Calculated properties

Task: estimate the SevenNet-0 (machine-learned potential) result for trigonal Ag2TiN2 in P-3m1, No. 164 (remark: without LO-TO splitting).
Answer: highest phonon wavenumber at q = 0 (without LO–TO splitting) 690 cm⁻¹

Q: What does PBEsol give for Rb2CuCl3 in I4/mmm (remark: without LO-TO splitting)?
A: The highest phonon wavenumber at q = 0 (without LO–TO splitting) is 278 cm⁻¹.

Task: estimate the PBEsol result for orthorhombic Ag2HgGeS2Se2 in Fmm2, No. 42 (remark: without LO-TO splitting).
Answer: highest phonon wavenumber at q = 0 (without LO–TO splitting) 337 cm⁻¹

Task: estimate the PBEsol result for LaAu4Zn3 in P4/mmm (remark: without LO-TO splitting).
Answer: highest phonon wavenumber at q = 0 (without LO–TO splitting) 228 cm⁻¹

Task: estimate the PBEsol result for orthorhombic GaAlPAs in Pmm2, No. 25 (ε_biax = +0.75% in the (100) plane) (remark: without LO-TO splitting).
Answer: highest phonon wavenumber at q = 0 (without LO–TO splitting) 414 cm⁻¹

Task: estimate the SevenNet-0 (machine-learned potential) result for monoclinic Al7N2P2As3 in Cm, No. 8 (remark: without LO-TO splitting).
Answer: highest phonon wavenumber at q = 0 (without LO–TO splitting) 535 cm⁻¹

Q: What does SevenNet-0 (machine-learned potential) give for orthorhombic Nb2WMoO8 in Cmmm, No. 65 (remark: doubtful: it relaxed to a cell whose proportions differ from the given one's by over 8%; without LO-TO splitting)?
A: The highest phonon wavenumber at q = 0 (without LO–TO splitting) is 549 cm⁻¹.

Task: estimate the PET-OMat-S (machine-learned potential) result for tetragonal UNiSn2 in P4/nmm, No. 129 (remark: not the ground state; without LO-TO splitting).
Answer: highest phonon wavenumber at q = 0 (without LO–TO splitting) 176 cm⁻¹

Task: estimate the SevenNet-l3i5 (machine-learned potential) result for orthorhombic PdCu5Sn2 in Pmm2, No. 25 (remark: without LO-TO splitting).
Answer: highest phonon wavenumber at q = 0 (without LO–TO splitting) 204 cm⁻¹

Task: estimate the PET-OMat-S (machine-learned potential) result for Sc6ZnAl5 in Cmmm (remark: without LO-TO splitting).
Answer: highest phonon wavenumber at q = 0 (without LO–TO splitting) 322 cm⁻¹

Q: What does PET-MAD-S 1.6 (machine-learned potential) give for Pb2Zn2S3Te in Amm2 (remark: without LO-TO splitting)?
A: The highest phonon wavenumber at q = 0 (without LO–TO splitting) is 273 cm⁻¹.

Task: estimate the r2SCAN result for hexagonal FeCo6Ge in P-6m2, No. 187 (remark: without LO-TO splitting).
Answer: highest phonon wavenumber at q = 0 (without LO–TO splitting) 288 cm⁻¹

Q: What does MACE-MPA-0+D3(BJ) (machine-learned potential) give for Ca3Al2O6 in I4/mmm (remark: without LO-TO splitting)?
A: The highest phonon wavenumber at q = 0 (without LO–TO splitting) is 777 cm⁻¹.

Task: estimate the PET-OMat-S (machine-learned potential) result for orthorhombic WPtGe in Pnma, No. 62 (remark: without LO-TO splitting).
Answer: highest phonon wavenumber at q = 0 (without LO–TO splitting) 244 cm⁻¹

Q: What does PET-OMat-S (machine-learned potential) give for cubic In2Sn in Fm-3m, No. 225 (remark: without LO-TO splitting)?
A: The highest phonon wavenumber at q = 0 (without LO–TO splitting) is 111 cm⁻¹.

Task: estimate the MACE-MPA-0 (machine-learned potential) result for trigonal Co4CuIn3 in P3m1, No. 156 (remark: without LO-TO splitting).
Answer: highest phonon wavenumber at q = 0 (without LO–TO splitting) 208 cm⁻¹

Task: estimate the PBEsol result for cubic Mg2Cu in Fm-3m, No. 225 (remark: without LO-TO splitting).
Answer: highest phonon wavenumber at q = 0 (without LO–TO splitting) 246 cm⁻¹

Task: estimate the PET-OMat-S+D3(BJ) (machine-learned potential) result for orthorhombic Hg4SSe3 in Pmm2, No. 25 (remark: without LO-TO splitting).
Answer: highest phonon wavenumber at q = 0 (without LO–TO splitting) 238 cm⁻¹

Q: What does PET-OMat-S (machine-learned potential) give for NbAu7 in Fm-3m (remark: without LO-TO splitting)?
A: The highest phonon wavenumber at q = 0 (without LO–TO splitting) is 153 cm⁻¹.

Q: What does MACE-MPA-0 (machine-learned potential) give for Cd4HgSe5 in I-4 (remark: without LO-TO splitting)?
A: The highest phonon wavenumber at q = 0 (without LO–TO splitting) is 164 cm⁻¹.

Q: What does HSE06 give for tetragonal Ta5WMn4 in P4/mmm, No. 123 (remark: without LO-TO splitting)?
A: The highest phonon wavenumber at q = 0 (without LO–TO splitting) is 334 cm⁻¹.

Q: What does PET-OMat-S (machine-learned potential) give for cubic La6In2N in Fm-3m, No. 225 (remark: without LO-TO splitting)?
A: The highest phonon wavenumber at q = 0 (without LO–TO splitting) is 274 cm⁻¹.

Q: What does PET-OMat-S (machine-learned potential) give for monoclinic Fe2CoNi3 in P2/m, No. 10 (remark: without LO-TO splitting)?
A: The highest phonon wavenumber at q = 0 (without LO–TO splitting) is 282 cm⁻¹.

Experiment gives Li3AsO4 (Pnma) a highest zone-centre phonon of 888 cm⁻¹ (powder, infrared absorption).
Task: estimate the SevenNet-0 (machine-learned potential) result for cubic Li3AsO4 in P-43n, No. 218 (remark: without LO-TO splitting).
Answer: highest phonon wavenumber at q = 0 (without LO–TO splitting) 799 cm⁻¹

Task: estimate the HSEsol result for Zr6RuIn2 in P-62m (remark: without LO-TO splitting).
Answer: highest phonon wavenumber at q = 0 (without LO–TO splitting) 206 cm⁻¹

Q: What does PET-OMat-S (machine-learned potential) give for tetragonal Fe6ZnGe in P4/mmm, No. 123 (remark: without LO-TO splitting)?
A: The highest phonon wavenumber at q = 0 (without LO–TO splitting) is 279 cm⁻¹.

Task: estimate the PET-OMat-S (machine-learned potential) result for orthorhombic Ag4In3Sb in Cmmm, No. 65 (remark: without LO-TO splitting).
Answer: highest phonon wavenumber at q = 0 (without LO–TO splitting) 143 cm⁻¹

Q: What does SG4 give for monoclinic Ba2SrWSe6 in C2/m, No. 12 (remark: without LO-TO splitting)?
A: The highest phonon wavenumber at q = 0 (without LO–TO splitting) is 245 cm⁻¹.

Q: What does MACE-MPA-0 (machine-learned potential) give for rhombohedral PbCd4SSe4 in R3m, No. 160 (remark: without LO-TO splitting)?
A: The highest phonon wavenumber at q = 0 (without LO–TO splitting) is 208 cm⁻¹.

Task: estimate the optB88-vdW result for rhombohedral KRb2Ag3BiSb in R3m, No. 160 (remark: without LO-TO splitting).
Answer: highest phonon wavenumber at q = 0 (without LO–TO splitting) 188 cm⁻¹

Task: estimate the PBEsol result for hexagonal LiBa2AuAs2 in P-6m2, No. 187 (remark: without LO-TO splitting).
Answer: highest phonon wavenumber at q = 0 (without LO–TO splitting) 355 cm⁻¹

Task: estimate the PBEsol result for cubic Li2RhGa in F-43m, No. 216 (ε_biax = +2.4% in the (001) plane, all other strains zero) (remark: without LO-TO splitting).
Answer: highest phonon wavenumber at q = 0 (without LO–TO splitting) 419 cm⁻¹